Ba2OBr2 (Ibam), on the lattice of Ba2OI2 by vdW-DF-cx (remark: without LO-TO splitting) → highest zone-center phonon 394 cm⁻¹
Ca2O4Sn (Pbam), uniaxial ε_[001] = -1.5%, ε⊥ = 0 by PET-MAD-S 1.6+D3(BJ) (machine-learned potential) (remark: without LO-TO splitting) → highest zone-center phonon 619 cm⁻¹
MgSeSnTe (P3m1) by PET-MAD-S 1.6 (machine-learned potential) (remark: without LO-TO splitting) → highest zone-center phonon 239 cm⁻¹
TiWNb3Ru5 (Pm) by SevenNet-l3i5 (machine-learned potential) (remark: without LO-TO splitting) → highest zone-center phonon 213 cm⁻¹
NaSi5 (P-421m) by PET-OMat-S (machine-learned potential) (remark: without LO-TO splitting) → highest zone-center phonon 506 cm⁻¹
BAl2N3 (P3m1) by DFT-PBE (remark: without LO-TO splitting) → highest zone-center phonon 1065 cm⁻¹
Al2CoCu (P4/mmm) by PET-OMat-S (machine-learned potential) (remark: without LO-TO splitting) → highest zone-center phonon 354 cm⁻¹
Cd2GeO6Sn (R3) by MACE-MPA-0+D3(BJ) (machine-learned potential) (remark: without LO-TO splitting) → highest zone-center phonon 705 cm⁻¹
CaHf2MgP4 (P4/mmm) by DFT-PBE (remark: without LO-TO splitting) → highest zone-center phonon 399 cm⁻¹
AlRhRuTa (P4mm) by PET-OMat-S (machine-learned potential) (remark: without LO-TO splitting) → highest zone-center phonon 330 cm⁻¹
Si (C2/m), biaxially strained by +0.8% in the (001) plane by DFT-PBE (remark: without LO-TO splitting) → highest zone-center phonon 522 cm⁻¹; vs observed: unstrained Si (Fd-3m): highest zone-centre phonon 520 cm⁻¹ (Raman scattering)
AlB2-type B2V, biaxially strained by -1% in the (0001) plane by DFT-PBE (remark: without LO-TO splitting) → highest zone-center phonon 957 cm⁻¹
H6KLaZn (P3m1), +4.5% shear deformation between [0001] and [1-100] by DFT-PBEsol (remark: without LO-TO splitting) → highest zone-center phonon 1310 cm⁻¹
zincblende AsIn, biaxially strained by +1.2% in the (111) plane by DFT-PBEsol (remark: without LO-TO splitting) → highest zone-center phonon 207 cm⁻¹; vs observed: unstrained AsIn (F-43m): highest zone-centre phonon 217 cm⁻¹ (at room temperature, by Raman scattering)
AlFeO3 (R32), under an applied pressure of 2 GPa by rigid-ion Morse (force field) (remark: without LO-TO splitting) → highest zone-center phonon 899 cm⁻¹
Ca2ScSbO6 (I4/m) by CHGNet 0.3.0+D3(BJ) (machine-learned potential) (remark: without LO-TO splitting) → highest zone-center phonon 794 cm⁻¹
hcp Cu, biaxially strained by -1.2% in the (11-20) plane by PET-OMat-S (machine-learned potential) (remark: without LO-TO splitting) → highest zone-center phonon 257 cm⁻¹
Cs2SiF6 (Fm-3m), -1% uniaxial strain along [111] by DFT-PBEsol (remark: without LO-TO splitting) → highest zone-center phonon 703 cm⁻¹; vs observed: unstrained Cs2SiF6 (Fm-3m): highest zone-centre phonon 723 cm⁻¹ (powder, infrared absorption in Nujol mull)
MoSi6W2 (C222), biaxially strained by +2.4% in the (100) plane by MACE-MPA-0 (machine-learned potential) (remark: without LO-TO splitting) → highest zone-center phonon 381 cm⁻¹
Na2O3Sn2 (R-3m) by SevenNet-0 (machine-learned potential) (remark: without LO-TO splitting) → highest zone-center phonon 653 cm⁻¹
SnGe3 (P-4m2), +2% biaxial strain in the (100) plane by PET-OMAD-S (machine-learned potential) (remark: without LO-TO splitting) → highest zone-center phonon 250 cm⁻¹
CsO (Immm), +1% uniaxial strain along [001] by DFT-PBEsol (remark: without LO-TO splitting) → highest zone-center phonon 836 cm⁻¹; vs observed: unstrained CsO (Immm): highest zone-centre phonon 742.5 cm⁻¹ (powder, Raman)
Bi2CaMg2 (P-3m1) by DFT-PBEsol (remark: without LO-TO splitting) → highest zone-center phonon 235 cm⁻¹
CuAu-ordered AsGa2Sb, +2.25% biaxial strain in (100), no Poisson relaxation by DFT-r2SCAN (remark: without LO-TO splitting) → highest zone-center phonon 232 cm⁻¹